Crystal; Symmetry; Case; Theory; Remark; Result; measured
rhombohedral Cu₂TeI₆; R-3; -; r2SCAN+D3(BJ); without LO-TO splitting; highest-frequency Γ mode without LO–TO splitting 185 cm-1; -
rhombohedral cesium hexafluoroaurate(V) (CsAuF₆); R-3m; under biaxial strain of -0.5% in the (0001) plane; GGA-PBEsol; -; "elastic strain energy 0.087 meV/atom; average in-plane stress (tensile positive) -0.147 GPa"; -
monoclinic digallium trisulfide; -; uniaxial [010] strain of -0.5%; HSE; -; "calculated Eg^dir 2.924 eV; elastic strain energy 0.095 meV/atom; uniaxial normal stress (compression negative) -0.265 GPa"; unstrained Ga2S3 (α, monoclinic, Cc): optical gap = 3.44 eV
Cu2O; Pn-3m; -; r²SCAN; -; volume per atom 12.9 A^3/atom; volume = 12.96 Å³/atom (diffraction)
cubic rubidium orthovanadate (Rb₃VO₄); P-43m; -; PET-OMat-S (machine-learned potential); -; lowest zone-center optical phonon frequency (negative if imaginary) 44.78 cm-1; -
Li2H4O2BrI; Pmm2; -; r2SCAN+D3(BJ)-ATM; -; volume per atom 13.9 A^3/atom; -
tetragonal AgGa₂Zn₅; I4/mmm; -; PET-MAD-S 1.6 (machine-learned potential); -; bulk elastic modulus 78 GPa; -
orthorhombic WGe₅C₆; C222; -; MGGAC; -; electronic DOS in a window of about ±0.4 eV centered on the Fermi energy 0.324 states/eV per atom; -
La2InFeO6; R-3; on the lattice of La2GaFeO6; HISS; -; maximum spin magnetic moment on a single atom 4.171 μ_B; -
Ca2ScTaO6; P4/mmm; -; ωB97X; -; calculated energy gap 9.59 eV; -
trigonal ordered W₀.₇₅Mo₀.₂₅N; P3m1; -; PBEsol+DMFT; -; "largest lasting magnetic moment of any d shell in the paramagnetic regime 0.117 μ_B; maximum short-time (τ = 0) d-shell moment 1.749 μ_B; quasiparticle mass enhancement 1/Z 1.030"; -
Li3BrICl; Cc; +1.5% biaxial strain in the (100) plane; GGA-PBEsol; -; "elastic strain energy 1.219 meV/atom; average in-plane stress (tensile positive) 0.511 GPa"; -
rhombohedral MnCo₃; R-3m; -; GGA-PBEsol; doubtful; magnetic moment 0.67 Bohr magnetons per atom; Co0.75Mn0.25 (alloy, Fm-3m): saturation moment per atom = 0.5 μB (magnetisation)
tetragonal TaCu₂Al; P4mm; -; r²SCAN; -; ρ(300 K) 12.9 uOhm cm; -
CaTiGa; P4/nmm; -; HSE; -; calculated energy gap 0.00 eV; -
cubic HfMoV₄; F-43m; -; r²SCAN; -; lowest zone-center optical phonon frequency (negative if imaginary) 165.2 cm-1; -
rhombohedral beryllium telluride (BeTe); R-3m; -; PET-MAD-S 1.6+D3(BJ) (machine-learned potential); -; "isotropic average of the lattice thermal conductivity tensor at 300 K 18.44 W m-1 K-1; lattice thermal conductivity perpendicular to the c axis at 300 K 26.19 W m-1 K-1; lattice thermal conductivity κL along c at 300 K 2.942 W m-1 K-1; average lattice thermal conductivity of the isotopically pure crystal at 300 K 20.14 W m-1 K-1"; -
CaN2Cl2; C2/m; +2.4% biaxial strain in the (001) plane; GW (G0W0 from PBEsol); -; calculated Eg^dir 9.416 eV; -
tetragonal ordered Zr₀.₅Ti₀.₅AgCuIn; P-4m2; in the unit cell of ZrTiPd₂Cu₂In₂; r²SCAN; -; ρ(300 K) 21.4 uOhm cm; -
MgBiAsO4; Cm; -; MACE-MPA-0 (machine-learned potential); -; formation enthalpy -1.72 eV/atom; -
rhombohedral ordered AlP₀.₇₅As₀.₂₅; R-3m; -; MACE-MPA-0 (machine-learned potential); -; bulk elastic modulus 94 GPa; -
trigonal Mg₂YAs₂; P-3m1; -; LDA; -; electronic DOS in a window of about ±0.2 eV centered on the Fermi energy 0.327 states/eV per atom; -
rhombohedral IrCuAl₄; R-3m; -; r²SCAN; -; "phonon-induced electrical resistivity parallel to the basal plane at 300 K 8.238 uOhm cm; 300 K lattice-scattering resistivity along c 11.78 uOhm cm; total EPC strength λ 0.356; mean free path of electrons at 300 K 13.12 nm"; -
orthorhombic CsKPdCl₄; Pmmm; under biaxial strain of +3% in the (001) plane; r²SCAN; -; "elastic strain energy 4.627 meV/atom; average in-plane stress (tensile positive) 0.696 GPa"; -
ThCr2Si2-type BaRh₂As₂; -; -; HISS; -; lowest zone-center optical phonon frequency (negative if imaginary) 84.62 cm-1; -
rhombohedral strontium tin oxide (SrSnO₃); R-3c; -; GGA-PBEsol; without LO-TO splitting; highest-frequency Γ mode without LO–TO splitting 733 cm-1; -
tetragonal BaGaSiF; P4/nmm; -; HSE; -; calculated energy gap 0.00 eV; -
rhombohedral gallium mononitride (GaN); R3m; under biaxial strain of +0.8% in the (0001) plane; GGA-PBEsol; -; volume per atom 11.5 A^3/atom; unstrained GaN (P63mc): volume = 11.52 Å³/atom (diffraction)
tetragonal LaSc₂Zn; P4/mmm; -; GGA-PBEsol; -; "elastic stiffness constant C33 51.12 GPa; elastic stiffness constant C44 43.06 GPa; isotropically averaged Drude plasma energy 4.138 eV; intraband plasma frequency ωp (E ∥ ab) 4.512 eV; intraband plasma frequency ωp (E ∥ c) 3.265 eV; orientationally averaged ρλ figure of merit 11.07 10⁻¹⁶ Ω m²"; -
Sc2Ru3Pt; R-3m; -; LAK; -; electronic DOS in a window of about ±0.2 eV centered on the Fermi energy 0.567 states/eV per atom; -
trigonal Cu₂Al₃; P-3m1; -; PET-OMat-S (machine-learned potential); without LO-TO splitting; highest-frequency Γ mode without LO–TO splitting 345 cm-1; -
orthorhombic ordered Cd₀.₅Mg₀.₅S; Pmn2₁; uniaxial [001] strain of +2.4%; r²SCAN; -; calculated energy gap 2.41 eV; -